HSE06@PBE predicts that BaMgC2O6 (space group R-3m) (started as R32) has a calculated E_g of 6.17 eV.

PW91 predicts that hcp iron (uniaxially strained by +1.5% along [112̄0]) (remark: doubtful) has a V/N of 10.4 Å^3/atom. As measured, unstrained Fe (Im-3m) has a volume of 11.73 Å³/atom (diffraction).

PET-OMat-S (machine-learned potential) gives Sn₃Si₅ (space group C2/c, #15) (uniaxially strained by -1.2% along [100]) a total energy per atom referenced to zero strain of 1.232 meV atom⁻¹ and a uniaxial stress (+ tensile, − compressive) of -1.290 GPa.

DFT (PBE) predicts that InGaAl₂N₄ (space group I4̄2m, #121) has a density of 5.049 g/cc and an average nearest-neighbor distance of 1.959 Å.